According to r2SCAN meta-GGA, a chlorine-on-oxygen substitution (Cl_O) (next to 2 Al, 1 Fe and 1 Mg) in MgFeAlO₄ in No. 74 (1 in 16) (remark: doubtful) has a total magnetization of the cell of 0.092 μB and a largest atomic spin magnetic moment of 4.053 μB.

According to SevenNet-l3i5 (machine-learned potential), Cu2Bi2HfO4SeS in Cmcm has a formation energy per atom of -1.4 eV atom⁻¹.

At the r2SCAN meta-GGA level, ZnV₂O₆ in No. 38 shows a computed bandgap energy of 1.9 eV. Measurements on ZnV2O6 (C2/m) find a band gap of 2.09 eV (powder, diffuse reflectance).

According to SOGGA, a neutral Ag vacancy (site 1 of 3) in Ag5F6 in C2/m (33-atom cell, Ag-rich) (remark: doubtful: it includes the strain energy of another functional's geometry) has a formation energy E_f of 0.4 eV.